## Zr$_{3}$O (R32, #155)
DFT (r2SCAN) results
atomic volume: 18.0 Å^3/atom
expt.: Zr3O (R-3c): volume = 17.83 Å³/atom (diffraction)

## Pb2MgO5 (Cmcm), Ni on Pb's site
the study of a defect (r2SCAN, against HSE06's band edges) results
mid-gap defect formation energy in the most favourable chemical-potential limit: 1.29 eV
defect formation energy E$_{f}$ (most stable site, E$_{F}$ at mid-gap, growth conditions favoring the defect): 1.29 eV

## CuGeSbSe (R3m, #160), (0001) face
BEEF-vdW, on RPBE's structures results
adsorption energy ΔE$_{ads}$ of COOH calculated with the BEEF-vdW functional: 0.36 eV
ΔΔE_ads(COOH − HCOO) calculated with BEEF-vdW: 0.60 eV
adsorption energy ΔE$_{ads}$ of HCOO calculated with the BEEF-vdW functional: -0.24 eV

## Ca$_{5}$Si$_{2}$N$_{6}$ (C2/c, #15)
the study of doping limits (r2SCAN+rVV10, against HSE06's band edges) results
upper limit of the Fermi level under n-type doping, measured down from the CBM: 0.03 eV
E$_{F}$ − E$_{V}$ at the p-type doping limit: 0.16 eV

## Mn$_{2}$Fe(PO$_{4}$)$_{3}$ (Pm, #6)
r2SCAN+U results
atomic volume: 11.4 Å^3/atom

## Sc$_{2}$MoO$_{6}$ (P4$_{2}$/mnm, #136)
r2SCAN+U results
calculated density: 4.45 g/cc
formation energy with respect to competing phases: 44 meV per atom

## BaTa$_{2}$O$_{6}$ (Pbam, #55)
DFT (r2SCAN) results
effective hole mass m$_{h}$* along the direction of largest mass: 6.69 m₀
splitting between the top two valence bands at the VBM: 0.22 eV
closest approach in energy of the top valence band to the next lower band around the VBM: 0.00 eV
energy separation between the VBM and the opposite-spin valence band edge: 0.00 eV

## TiSnO3 (I4/m)
hybrid DFT (HSE06) results
atomic volume: 14.6 Å^3/atom

## PrRu4As12 (Im-3)
DFT (r2SCAN) results
calculated density: 7.70 g/cc
formation energy with respect to competing phases: 1 meV per atom
total DOS at the Fermi energy: 0.39 per eV per atom

## rocksalt TiC
DFT (r2SCAN) results
surface energy γ of the lowest-energy face in its most stable termination: 1.78 J/m2
work function of the most stable termination of the lowest-energy surface: 4.61 eV

## Ag$_{16}$Ga$_{7}$Al$_{8}$AsS$_{32}$ (I$\bar{4}$, #82)
r2SCANh results
atomic volume: 21.5 Å^3/atom

## Cu$_{7}$Si (P$\bar{6}$m2, #187)
DFT (r2SCAN) results
calculated density: 8.54 g/cc
formation energy with respect to competing phases: 8 meV per atom
cohesion energy: 4.03 eV atom⁻¹
total DOS at the Fermi energy: 0.26 per eV per atom

## Zn2WO4 (C2/c), As on O's site
r2SCAN, against HSE06's band edges results
donor ionisation energy (E$_{C}$ − E$_{D}$): 1.02 eV
acceptor level position above E$_{v}$: 0.85 eV
deepest defect energy level (above the VBM or below the CBM, whichever is closer): 0.85 eV
defect emission peak energy: 0.19 eV
classical energy barrier to non-radiative capture at the defect: 0.01 eV

## Tl$_{2}$BaO$_{2}$ (R$\bar{3}$m, #166)
DFT (r2SCAN) results
calculated density: 8.32 g/cc
formation energy with respect to competing phases: 17 meV per atom
cohesion energy: 3.89 eV atom⁻¹

## CaCo2Si3 (Cmcm)
DFT (r2SCAN) results
incompressibility: 144 GPa

## NiO$_{2}$ (R$\bar{3}$m, #166)
r2SCAN+U results
net spin moment: 0.00 Bohr magnetons per atom

## Hf$_{3}$TaN (Pm$\bar{3}$m, #221)
DFT (r2SCAN) results
G-modulus: 102 GPa
elastic modulus (E): 257 GPa

## HgCd$_{2}$S$_{3}$ (Cc, #9), Na substituting for Hg
r2SCAN+rVV10, against HSE06's band edges results
donor ionisation energy (E$_{C}$ − E$_{D}$): 1.39 eV
acceptor level position above E$_{v}$: 0.13 eV
deepest defect energy level (above the VBM or below the CBM, whichever is closer): 0.13 eV

## CaAu$_{2}$ (Imma, #74)
DFT (r2SCAN) results
remark: another defect is cheaper
minimum site-exchange energy of two unlike atoms: 1.58 eV

## Fe$_{3}$Co$_{7}$ (C2/m, #12), (010) face
DFT (r2SCAN) results
energy of oxygen adsorption with the regularized-restored SCAN (r²SCAN) functional: -0.806 eV

## MgRh2Sb (Fm-3m), no spin
r2SCAN+rVV10 results
formation energy per atom: -0.54 eV atom⁻¹

## TiGeO$_{4}$ (Cmmm, #65)
DD-r2SCANH with spin-orbit coupling results
difference between the lowest direct and fundamental band gaps (E$_{dir}$ − E$_{g}$) in DD-r2SCANH: 0.00 eV

## Mo$_{53}$Cu (Pm$\bar{3}$m, #221), no spin
DFT (r2SCAN) results
formation energy per atom: 0.02 eV atom⁻¹

## V$_{6}$NiSi (Pm$\bar{3}$, #200), (110) face
DFT (r2SCAN) results
surface energy γ: 2.78 J/m2

## Y$_{4}$Ge$_{3}$ (I$\bar{4}$3d, #220), compare: mixture
RPBE results
RPBE equilibrium volume: 25.54 Å^3/atom
ΔE$_{f}$ (RPBE): -0.873 eV atom⁻¹

## γ-MgAgSb
DFT (r2SCAN) results
atomic volume: 23.0 Å^3/atom
expt.: MgAgSb (I-4c2): volume = 22.27 Å³/atom (diffraction)

## BaAs2O6 (C2/c)
the study of doping limits (r2SCAN, against HSE06's band edges) results
upper limit of the Fermi level under n-type doping, measured down from the CBM: 0.84 eV
E$_{F}$ − E$_{V}$ at the p-type doping limit: 1.33 eV

## Ta2NbRh3 (Pmma)
DFT (r2SCAN) results
incompressibility: 247 GPa

## Zr$_{3}$Al$_{3}$C$_{5}$ (P6$_{3}$/mmc, #194), interstitial P atom
DFT (r2SCAN) results
change in total magnetic moment of the cell on adding one P atom: 0.00 μ_B

## chalcopyrite LiInTe2 (I-42d), (101) surface
DFT (r2SCAN) results
surface energy γ: 0.35 J/m2

## Tm$_{2}$Rh$_{3}$Al$_{9}$ (Cmcm, #63)
DFT (r2SCAN) results
atomic volume: 16.3 Å^3/atom

## CoIr$_{2}$ (Immm, #71), (015) face
DFT (r2SCAN) results
work function φ: 5.12 eV